Calculations on gallium-site zinc (ZnGa) in orthorhombic Y$_{5}$Ir$_{2}$Ga (Fmmm, no. 69) (1 out of 4) with BEEF-vdW (remark: doubtful: it includes the strain energy of another functional's geometry) yield a substitution energy of 0.50 eV.
Experiment gives Pa (I4/mmm) a = 3.92, c = 3.23 Å (tetragonal). Calculations on tetragonal Pa (I4/mmm, no. 139) with DFT (r2SCAN) yield a lattice parameter a of 3.929 Å and a c-axis length of 3.167 Å.
Calculations on tetragonal Ag$_{3}$Al (P4/mmm, no. 123) with DFT (r2SCAN) yield a lattice parameter a of 2.913 Å and a c-axis length of 15.80 Å.
Calculations on a neutral palladium vacancy (VPd) (site 5 of 5) in tetragonal ZrPd$_{14}$Bi (P4/mmm, no. 123) (32-atom supercell) with DFT (r2SCAN) yield a D(E) averaged from about 0.4 eV below to about 0.4 eV above E$_{F}$ of 0.898 states/eV per atom.
With DFT (r2SCAN), we obtain for a neutral Ni vacancy (12-fold site) in Ni7GaP2 (I4/mmm) (50-atom cell) a D(E) averaged from about 0.4 eV below to about 0.4 eV above E$_{F}$ of 0.506 states/eV per atom.
With DFT (PBEsol), we obtain for rhombohedral Au$_{6}$AgSn$_{8}$ (R$\bar{3}$, no. 148) a bulk modulus of 75 GPa.
With MS0, we obtain for the (110) surface of Ca2Au3Al4Si2 (Cmmm) (4.1 Å film) (remark: doubtful: it includes the strain energy of another functional's geometry) a surface energy γ of 1.16 J/m².
As measured, FeWO4 (P2/c) has a volume of 11.31 Å³/atom (diffraction). With PET-OMat-S (machine-learned potential), we obtain for ferberite (FeWO$_{4}$) (P2/c, no. 13) an atomic volume of 11.8 A^3/atom.
With BLYP+SOC, we obtain for a (11$\bar{2}$0)-oriented surface of hexagonal CeGa$_{2}$ (P6/mmm, no. 191) (d$_{slab}$ = 6.3 Å) a D(E) averaged from about 0.2 eV below to about 0.2 eV above E$_{F}$ of 2.753 states/eV per atom, a maximum spin magnetic moment on a single atom of 0.850 μ_B and a magnitude of the largest atomic orbital magnetic moment of 0.513 μ_B.
Calculations on the (100) surface of Mg2C3 (Pnnm) (7.9 Å film) with HSE12s yield a calculated band-gap energy of 1.31 eV.
With r²SCAN+SOC, we obtain for La substituting for Ca in CaPd2Sb (Pnma) (1 in 8) a D(E) averaged from about 0.4 eV below to about 0.4 eV above E$_{F}$ of 0.308 states/eV per atom.
Calculations on a neutral germanium vacancy (VGe) (site 2 of 3) in orthorhombic Si$_{6}$CGe$_{5}$ (C222, no. 21) (24 atoms per supercell, pure elements as reference) with hybrid DFT (HSE06) (remark: doubtful: it includes the strain energy of another functional's geometry) yield an E$_{form}$ of 3.66 eV.
With GW (G0W0@r²SCAN), we obtain for a (010)-oriented surface of orthorhombic BaSrCdAs$_{2}$ (Cmc2$_{1}$, no. 36) (d$_{slab}$ = 8.7 Å) a calculated direct band gap of 1.579 eV.
Calculations on orthorhombic HBiSe$_{2}$O$_{6}$ (Cmc2$_{1}$, no. 36) with HLE16 yield a hole effective mass m$_{h}$* harmonically averaged over directions of 2.649 m_e.
Calculations on a (100)-oriented surface of orthorhombic Cd$_{2}$HgS$_{2}$Se (Cmc2$_{1}$, no. 36) (d$_{slab}$ = 18.9 Å) with hybrid DFT (HSE06) yield a surface energy γ of 0.34 J/m².
Calculations on a freestanding sheet of monoclinic Bi$_{2}$Sb$_{4}$SeTe$_{8}$ (C2/m, no. 12) (number of layers: 1) with r²SCAN+D3(BJ) yield a formation energy from the elements of -0.14 eV per atom.
With r²SCAN+SOC, we obtain for a neutral tin vacancy (VSn) (next to 3 Ge and 1 Sn) in triclinic Sn$_{2}$SiGe$_{3}$ (P1, no. 1) (24 atoms per supercell, pure elements as reference) (remark: doubtful: it includes the strain energy of another functional's geometry) an E$_{form}$ of 2.15 eV.
Calculations on hexagonal Ba$_{3}$RhC$_{3}$N$_{3}$ (P6$_{3}$/m, no. 176) with PET-OMat-S (machine-learned potential) yield a formation energy from the elements of -0.66 eV per atom.
With r²SCAN+D3(BJ)-ATM, we obtain for a (110)-oriented surface of tetragonal Mg$_{2}$NbPd$_{3}$ (P4/mmm, no. 123) (d$_{slab}$ = 4.1 Å) a calculated band-gap energy of 0.00 eV.
With DFT (r2SCAN), we obtain for a (10$\bar{1}$1)-oriented surface of hexagonal BaGa$_{3}$ (P6$_{3}$/mmc, no. 194) (d$_{slab}$ = 3.6 Å) a surface energy γ of 0.55 J/m².
With hybrid DFT (HSE06), we obtain for Al substituting for Mo (site 3 of 3) in a sheet of W2Mo3S2Se8 (1 in 6) (remark: doubtful: the run may have ended in a false, metastable or unconverged electronic or spin state) a CBM depth below vacuum of 5.25 eV.
Calculations on a (110)-oriented slab of Co$_{4}$Cu (parent-cubic {210} orientation, with a thickness of about 12 Å) with DFT (PBEsol) yield a D(E) averaged from about 0.2 eV below to about 0.2 eV above E$_{F}$ of 1.007 states/eV per atom, an electron spin polarization in an energy window around E$_{F}$ of -66.86 % and a maximum spin magnetic moment on a single atom of 1.939 μ_B.
With hybrid DFT (HSE06), we obtain for a (100)-oriented surface of tetragonal Ir$_{3}$Zn (I4/mmm, no. 139) (d$_{slab}$ = 9.6 Å) a D(E) averaged from about 0.2 eV below to about 0.2 eV above E$_{F}$ of 0.710 states/eV per atom.
With DFT (r2SCAN), we obtain for a (110)-oriented surface of tetragonal Mg$_{3}$RhCu$_{2}$ (P4/mmm, no. 123) (d$_{slab}$ = 11.1 Å) (remark: doubtful) a D(E) averaged from about 0.2 eV below to about 0.2 eV above E$_{F}$ of 0.465 states/eV per atom.
Calculations on a neutral Cr-on-In antisite in a sheet of InCrS3 (20-atom cell) with DFT (r2SCAN) (remark: doubtful) yield a CBM depth below vacuum of 5.14 eV.
With SOGGA, we obtain for Zn substituting for Ga in LaRh2GaGe (I4mm) (1 in 5) a D(E) averaged from about 0.4 eV below to about 0.4 eV above E$_{F}$ of 0.513 states/eV per atom.
Calculations on tetragonal SrFeCoSi$_{2}$ (I$\bar{4}$m2, no. 119) with DFT (r2SCAN) yield an atomic volume of 16.7 A^3/atom.
With DFT (r2SCAN), we obtain for a neutral Se vacancy (site 3 of 3) in PdNb2Se6 (C2/m) (27-atom cell) a D(E) averaged from about 0.4 eV below to about 0.4 eV above E$_{F}$ of 0.305 states/eV per atom.
Experiment gives EuRhAl4Si2 (P4/mmm) a volume of 18.07 Å³/atom (295 K, diffraction). With DFT (PBEsol), we obtain for tetragonal EuRhAl$_{4}$Si$_{2}$ (P4/mmm, no. 123) an atomic volume of 17.6 A^3/atom.
As measured, La4Ti3O12 (R-3) has a band gap of 3.9 eV (powder, diffuse reflectance). With r²SCANh, we obtain for rhombohedral La$_{4}$Ti$_{3}$O$_{12}$ (R$\bar{3}$, no. 148) a calculated largest E$_{g}$ near the Fermi energy of 4.316 eV and a calculated gap between the highest occupied and lowest unoccupied levels of 4.316 eV.
With hybrid DFT (HSE06), we obtain for a (110)-oriented surface of cubic Ba$_{2}$CaTeO$_{6}$ (Fm$\bar{3}$m, no. 225) (d$_{slab}$ = 8.9 Å) a mean NN distance of 2.108 Å, a film thickness (nucleus to nucleus) of 8.349 Å and a shortest interatomic distance d$_{min}$ of 1.866 Å.
With PET-MAD-S 1.6 (machine-learned potential), we obtain for monoclinic Cd$_{4}$Sn$_{3}$GeAs$_{8}$ (C2, no. 5) a bulk modulus of 55 GPa.